Ba3Rh2O7 [I4/mmm, tetragonal]
functional: DFT (r2SCAN)
max. atomic-sphere spin moment m_s: 0.56 Bohr magnetons

BaLaCuCmO5 [Cmmm]
functional: r²SCAN+U
max. atomic-sphere spin moment m_s: 6.33 Bohr magnetons

Sc4FeIn3 [P4/mmm, tetragonal]
functional: DFT (r2SCAN)
max. atomic-sphere spin moment m_s: 2.31 Bohr magnetons

Y5FeAg2 [Pbam, orthorhombic]
functional: DFT (r2SCAN)
max. atomic-sphere spin moment m_s: 2.27 Bohr magnetons
splitting between spin-up and spin-down bands averaged over the top 1 eV of filled states: 0.027 eV
splitting between spin-up and spin-down bands averaged over the bottom 1 eV of empty states: 0.028 eV
energy difference E_non-AM − E_AM between the most stable non-altermagnetic and altermagnetic orders: 0.1 meV per magnetic atom

Y2Ag5F12 [C2/m, monoclinic]
functional: DFT (r2SCAN)
max. atomic-sphere spin moment m_s: 0.44 Bohr magnetons

Ca2Mn2Zn15 [R-3m]
functional: DFT (r2SCAN)
max. atomic-sphere spin moment m_s: 3.81 Bohr magnetons

szomolnokite (FeSO4·H2O)
functional: r²SCAN+U
max. atomic-sphere spin moment m_s: 3.47 Bohr magnetons
energy difference E_non-AM − E_AM between the most stable non-altermagnetic and altermagnetic orders: -2.9 meV per magnetic atom

TlTcHBr6 [P1, triclinic]
functional: r²SCAN+rVV10
max. atomic-sphere spin moment m_s: 2.11 Bohr magnetons

cubanite (CuFe2S3) [Pnma, orthorhombic]
functional: DFT (r2SCAN)
max. atomic-sphere spin moment m_s: 3.24 Bohr magnetons
splitting between spin-up and spin-down bands averaged over the top 1 eV of filled states: 0.019 eV
splitting between spin-up and spin-down bands averaged over the bottom 1 eV of empty states: 0.017 eV
energy difference E_non-AM − E_AM between the most stable non-altermagnetic and altermagnetic orders: 90 meV per magnetic atom
lab value: ordered moment = 3.2 μB (orthorhombic cubanite, single crystal, for Fe, neutron diffraction)

ScTi3Cu2 [P4mm, tetragonal]
functional: DFT (r2SCAN)
max. atomic-sphere spin moment m_s: 0.53 Bohr magnetons

Ni2CoPdTe6 [R3, rhombohedral]
functional: DFT (r2SCAN)
max. atomic-sphere spin moment m_s: 0.68 Bohr magnetons

Tl2PbRuF8 [P2/m, monoclinic]
functional: DFT (r2SCAN)
max. atomic-sphere spin moment m_s: 1.13 Bohr magnetons

Cr2Fe5 [I4/mmm]
functional: DFT (r2SCAN)
max. atomic-sphere spin moment m_s: 2.83 Bohr magnetons

NiCo8S8 pentlandite
functional: DFT (r2SCAN)
max. atomic-sphere spin moment m_s: 0.48 Bohr magnetons

NpOI [P4/nmm, tetragonal]
functional: r²SCAN+rVV10
max. atomic-sphere spin moment m_s: 3.34 Bohr magnetons

3R-TaSe2 [R3m]
functional: r²SCAN+rVV10
max. atomic-sphere spin moment m_s: 0.40 Bohr magnetons

Yb2Te5O13 [P-1, triclinic]
functional: r²SCAN+rVV10
max. atomic-sphere spin moment m_s: 0.94 Bohr magnetons

Sc6In5Ga [Cmmm, orthorhombic]
functional: DFT (r2SCAN)
max. atomic-sphere spin moment m_s: 0.38 Bohr magnetons

SrCa2Rh3O8 [R3m, rhombohedral]
functional: DFT (r2SCAN)
max. atomic-sphere spin moment m_s: 0.18 Bohr magnetons

vanadium tetrafluoride [I4/mmm, tetragonal]
functional: r²SCAN+U+rVV10
max. atomic-sphere spin moment m_s: 0.76 Bohr magnetons

Rb3Mn2SnCl9 [P-3m1, trigonal]
functional: r²SCAN+U+rVV10
max. atomic-sphere spin moment m_s: 4.44 Bohr magnetons

AgRuF5 [C2/c, monoclinic]
functional: DFT (r2SCAN)
max. atomic-sphere spin moment m_s: 1.13 Bohr magnetons
splitting between spin-up and spin-down bands averaged over the top 1 eV of filled states: 0.026 eV
splitting between spin-up and spin-down bands averaged over the bottom 1 eV of empty states: 0.008 eV
energy difference E_non-AM − E_AM between the most stable non-altermagnetic and altermagnetic orders: 0.1 meV per magnetic atom

RbUOsO6 [Imma, orthorhombic]
functional: DFT (r2SCAN)
max. atomic-sphere spin moment m_s: 0.99 Bohr magnetons
splitting between spin-up and spin-down bands averaged over the top 1 eV of filled states: 0.039 eV
splitting between spin-up and spin-down bands averaged over the bottom 1 eV of empty states: 0.046 eV
energy difference E_non-AM − E_AM between the most stable non-altermagnetic and altermagnetic orders: 0.5 meV per magnetic atom

FeSiB [C2/m, monoclinic]
functional: DFT (r2SCAN)
max. atomic-sphere spin moment m_s: 1.08 Bohr magnetons

Mn(OH)Cl [Pnma, orthorhombic]
functional: r²SCAN+U+rVV10
max. atomic-sphere spin moment m_s: 4.20 Bohr magnetons
energy difference E_non-AM − E_AM between the most stable non-altermagnetic and altermagnetic orders: -2.2 meV per magnetic atom

ordered BaFe2As0.5P1.5 [Amm2, orthorhombic]
functional: DFT (r2SCAN)
max. atomic-sphere spin moment m_s: 2.66 Bohr magnetons
splitting between spin-up and spin-down bands averaged over the top 1 eV of filled states: 0.028 eV
splitting between spin-up and spin-down bands averaged over the bottom 1 eV of empty states: 0.011 eV

V6Al2Sn [C2/m, monoclinic]
functional: DFT (r2SCAN)
max. atomic-sphere spin moment m_s: 1.17 Bohr magnetons

KUI6 [C2/m, monoclinic]
functional: r²SCAN+rVV10
max. atomic-sphere spin moment m_s: 1.43 Bohr magnetons

Sc2MnGa3 [Fmmm, orthorhombic]
functional: DFT (r2SCAN)
max. atomic-sphere spin moment m_s: 3.59 Bohr magnetons

MgFeGaO4 [Imma, orthorhombic]
functional: r²SCAN+U
max. atomic-sphere spin moment m_s: 4.03 Bohr magnetons
energy difference E_non-AM − E_AM between the most stable non-altermagnetic and altermagnetic orders: -18 meV per magnetic atom

VAlB4 [P6/mmm]
functional: DFT (r2SCAN)
max. atomic-sphere spin moment m_s: 0.66 Bohr magnetons

Ti4V2C3S3 [C2/c, monoclinic]
functional: DFT (r2SCAN)
max. atomic-sphere spin moment m_s: 0.34 Bohr magnetons